Computed values

compound; space group; system; functional; remark; result; experimental value
Au2Br5Cs2F; Fmm2, No. 42; -; PBEsol; -; hole conductivity effective mass (directional harmonic mean) 0.361 m0; -
defect chalcopyrite cadmium gallium telluride; -; -; PBEsol; -; hole conductivity effective mass (directional harmonic mean) 0.195 m0; -
HfS4Ti; P2_1/m, No. 11; -; PBEsol+U; doubtful; hole conductivity effective mass (directional harmonic mean) 0.680 m0; -
HfO6Sr2Ti; Pmm2, No. 25; under uniaxial strain of +2.25% in the [100] direction; PBEsol; doubtful; hole conductivity effective mass (directional harmonic mean) 1.299 m0; -
orthorhombic zinc silicon nitride; Pna2_1, No. 33; under uniaxial strain of +0.75% in the [100] direction; PBE; -; hole conductivity effective mass (directional harmonic mean) 1.165 m0; -
CaGaO6SbSr; I-4, No. 82; -; r2SCAN; doubtful; hole conductivity effective mass (directional harmonic mean) 1.432 m0; -
AlGa2In3P6; Cm, No. 8; -; PBEsol+D3(BJ); -; hole conductivity effective mass (directional harmonic mean) 0.212 m0; -
SSe3W2; Pmn2_1, No. 31; biaxial ε∥ = -2.25%, (001) plane; r2SCAN; -; hole conductivity effective mass (directional harmonic mean) 0.883 m0; -
GaInS2; R3m, No. 160; -; PBEsol+D3(BJ); -; "hole conductivity effective mass (directional harmonic mean) 0.268 m0; GH 24.74 GPa; Hill-averaged Young's modulus 61.77 GPa; C11 96.57 GPa; C12 30.93 GPa"; -
aluminum niobate (AlNbO4); P2_1/c, No. 14; -; PBE; -; hole conductivity effective mass (directional harmonic mean) 1.598 m0; -
bütschliite C2CaK2O6; -; -1.5% (0001) biaxial strain, out-of-plane dimension fixed; LDA; -; "hole conductivity effective mass (directional harmonic mean) 1.917 m0; strain energy per atom 3.699 meV/atom; mean in-plane normal stress in the tension-positive convention -3.174 GPa"; -
rock-salt gallium nitride; Fm-3m, No. 225; +1.6% strain along the [111] axis, no transverse cell relaxation; PW91; doubtful: the gap is so narrow that the bands may be inverted; hole conductivity effective mass (directional harmonic mean) 0.650 m0; unstrained GaN (P63mc): hole mass = 0.6 m_e (300 K)
CdMgS2; R-3m, No. 166; under uniaxial strain of -0.8% in the [11-20] direction; PBE+D4; -; "hole conductivity effective mass (directional harmonic mean) 0.725 m0; strain energy per atom 0.426 meV/atom; longitudinal stress in uniaxial tension (+) or compression (−) -0.917 GPa"; -
IS; Aea2, No. 41; cell parameters taken from SBr; rev-vdW-DF2; -; hole conductivity effective mass (directional harmonic mean) 0.471 m0; -
WMo3SSe7; -; sheet, -1% biaxial strain in its plane; GFN1-xTB (tight binding); -; "hole conductivity effective mass (directional harmonic mean) 1.076 m0; strain energy per atom 2.079 meV/atom; mean in-plane 2D stress (positive = tensile) -1.063 N/m"; -
C8Si7Zr; Pm, No. 6; -; PBE; doubtful; hole conductivity effective mass (directional harmonic mean) 1.392 m0; -
SrI2; Fm-3m; -; r2SCAN; -; hole conductivity effective mass (directional harmonic mean) 0.641 m0; -
Ga2Al2AsSb3; R3m; -2.25% uniaxial strain along [0001]; LDA; doubtful: the gap is so narrow that the bands may be inverted; hole conductivity effective mass (directional harmonic mean) 0.083 m0; -
AlInO6Sc2; P-6m2, No. 187; -; PBEsol; -; hole conductivity effective mass (directional harmonic mean) 1.277 m0; -
cubic barium titanate; Pm-3m, No. 221; biaxial ε∥ = +1.2%, (001) plane; PBE; doubtful; hole conductivity effective mass (directional harmonic mean) 1.162 m0; -
BrClCs2I4Sn; I4mm, No. 107; biaxial ε∥ = +1.5%, (001) plane; r2SCAN; doubtful; hole conductivity effective mass (directional harmonic mean) 0.894 m0; -
Ge5N8Si; Pm, No. 6; biaxial ε∥ = -1%, (010) plane; PBE+D3(BJ); -; hole conductivity effective mass (directional harmonic mean) 1.508 m0; -
Ga4AlAs5; I-4; -; PBEsol; -; hole conductivity effective mass (directional harmonic mean) 0.086 m0; -
beta-silicon nitride; P6_3/m, No. 176; under uniaxial strain of -2% in the [1-100] direction; PBEsol+D3(BJ); -; "hole conductivity effective mass (directional harmonic mean) 0.985 m0; strain energy per atom 4.052 meV/atom; longitudinal stress in uniaxial tension (+) or compression (−) -6.019 GPa"; -
HfTi3O8; Cmmm; -3% biaxial strain in the (100) plane; PBEsol; -; "hole conductivity effective mass (directional harmonic mean) 2.853 m0; strain energy per atom 39.72 meV/atom; mean in-plane normal stress in the tension-positive convention -20.22 GPa"; -
AlB7N8; Pmm2; at 2 GPa; LDA; -; hole conductivity effective mass (directional harmonic mean) 1.223 m0; -
Mg4PbSeTe4; R3m, No. 160; -; LDA; doubtful; hole conductivity effective mass (directional harmonic mean) 0.945 m0; -
Al5N6Y; P3m1, No. 156; biaxial ε∥ = +1.5%, (11-20) plane; LDA; -; hole conductivity effective mass (directional harmonic mean) 0.962 m0; -
Al2As3Ga; Imm2, No. 44; at a pressure of 6 GPa; LDA; -; hole conductivity effective mass (directional harmonic mean) 0.217 m0; -
Bi2CaMg2; P-3m1, No. 164; -; PBEsol+D3(BJ)-ATM; -; "hole conductivity effective mass (directional harmonic mean) 0.115 m0; GH 26.16 GPa; Hill-averaged Young's modulus 65.03 GPa; C11 78.89 GPa; C12 29.30 GPa"; hole mass = 0.46 m_e (single crystal, density-of-states mass from room-temperature Seebeck and Hall data)
NaCl-type barium oxide; -; at a pressure of 4 GPa; r2SCAN; -; hole conductivity effective mass (directional harmonic mean) 0.969 m0; -
Cu2GaO4Sc; P-3m1, No. 164; -; PBE; doubtful; hole conductivity effective mass (directional harmonic mean) 1.367 m0; -